[r2SCAN] zircon-type hafnium silicate, at 5 GPa: volume per atom = 10.5 Å³/atom; vs lab value: HfSiO4 (I41/amd) at ambient pressure: volume 10.73 Å³/atom (diffraction)
[SevenNet-l3i5 (machine-learned potential)] CdGa2O4 (P-42m): volume per atom = 14.7 Å³/atom
[GFN1-xTB (tight binding)] InGaAl2P4 (P-42m), +1.6% uniaxial strain along [001]: volume per atom = 22.8 Å³/atom
[PBEsol] LuN2Ta (P63/mmc): volume per atom = 11.3 Å³/atom
[mBEEF] Au3GeMg3 (R-3m): volume per atom = 18.8 Å³/atom
[revTPSS] AlOs3 (Fm-3m): volume per atom = 14.0 Å³/atom
[LDA] barium hexafluorogermanate (Fm-3m): volume per atom = 19.9 Å³/atom; vs lab value: BaGeF6 (R-3m): volume 13.63 Å³/atom (diffraction)
[optB88-vdW] CsRb2TaTe4 (I-42m): volume per atom = 44.1 Å³/atom